Calculated properties

## NbZrAg [I4mm, #107]
DFT-LDA results
volume: 18.0 Å³ per atom

## BaSrPtI [P21/m, #11]
HSE12 results
theoretical band gap: 0.00 eV

## AuCu [R-3m]
LAK results
volume: 16.0 Å³ per atom
experiment: AuCu (P4/mmm): volume 14.39 Å³/atom (diffraction)

## TiCuAl4 [P3m1, #156]
DFT (PBEsol) results
resistivity at 300 K: 29.8 μΩ cm